First-principles data

compound; space group; case; measured; functional; volume per atom [Å^3/atom]
Sr2Cu6Sn; C2/m; -; -; DFT (PBEsol); 18.0
B2 NiTi; -; -; NiTi (P21/m): volume = 13.69 Å³/atom (diffraction); HSE06 hybrid DFT; 13.3
FePt6Ni; P4/mmm, tetragonal; -; -; DFT (PBEsol); 14.1
C7H9N; C2/c, monoclinic; -; volume = 9.41 Å³/atom (150 K, diffraction); PET-MAD-S 1.6+D3(BJ) (machine-learned potential); 8.8
AlNbCN; P-6m2, hexagonal; -; -; PET-MAD-S 1.6 (machine-learned potential); 9.9
MgBi2O6; C2/m; -; -; MACE-MPA-0 (machine-learned potential); 12.5
Sc2NaAgTe4; Ima2, orthorhombic; -; -; HSE06 hybrid DFT; 27.7
Hf2Mn; I4/mmm, tetragonal; -; -; rMS-RPBEl; 17.6
Sc3InN4; C2/c; +3% biaxial strain in the (001) plane; -; DFT (PBEsol); 12.1
CO2-III; Cmce, orthorhombic; under 4 GPa; CO2 (Pa-3) at ambient pressure: volume = 14.82 Å³/atom (150 K, diffraction); PBEsol+D3; 10.9
NbV3O10; P1, triclinic; under 1.5 GPa; -; r2SCAN meta-GGA; 12.4
CuNCO; Cm, monoclinic; +1.2% [010] uniaxial strain; -; r²SCAN+rVV10; 12.6
CaAg2SnSe4; I-42m, tetragonal; -; -; r2SCAN meta-GGA; 29.3
B19 MoRh; -; -; -; r2SCAN meta-GGA; 14.5
Cd5Zn2Se7; R3m; -; -; r2SCAN meta-GGA; 27.1
MgAg2Mn2O6; R-3, rhombohedral; -; -; PET-OMat-S (machine-learned potential); 12.0
AgCu8; R-3, rhombohedral; -; -; EAM (force field); 12.6
Ni3Ga; I4/mmm, tetragonal; +1.5% [110] uniaxial strain; -; HSE06 hybrid DFT; 11.1
W2Fe6SiGe3; I4mm, tetragonal; biaxial ε_∥ = +2.4%, (001) plane; -; r2SCAN meta-GGA; 12.1
Fe5Ge; P-3m1, trigonal; biaxial ε_∥ = +0.5%, (11-20) plane; -; DFT (PBEsol); 11.2
FePt3Ni8; P2/m, monoclinic; biaxial ε_∥ = -1.5%, (100) plane; -; SevenNet-l3i5 (machine-learned potential); 12.0
Nb4Al3; I4/mmm, tetragonal; -; -; PET-OMat-S (machine-learned potential); 17.7
Lu3IrO; R-3c, rhombohedral; -; -; PET-OMat-S (machine-learned potential); 18.8
NpBr4; I41/amd, tetragonal; -; -; CHGNet 0.3.0 (machine-learned potential); 33.5
C16H4F6P2Se2; P-1, triclinic; -; -; HSE06+D3; 13.2
Zr2AuAl3; R-3m, rhombohedral; -; -; SOGGA11; 18.0
Mn3Fe4Co; P2/m; at 5 GPa; -; DFT (PBEsol); 10.5
SrNa2SiTe4; I222, orthorhombic; -; -; WC; 33.0
MgTi2Pt9; P4/mmm, tetragonal; -; -; r2SCAN meta-GGA; 15.1
CdZnSnO4; P2/m, monoclinic; -; -; DFT (PBEsol); 12.0
α-Sr2VO4; I4/mmm, tetragonal; biaxial ε_∥ = +0.75%, (001) plane; unstrained Sr2VO4 (I4/mmm): volume = 13.22 Å³/atom (diffraction); DFT (PBEsol); 13.0
Na3BrI2; Cc, monoclinic; -; -; MACE-MPA-0 (machine-learned potential); 42.5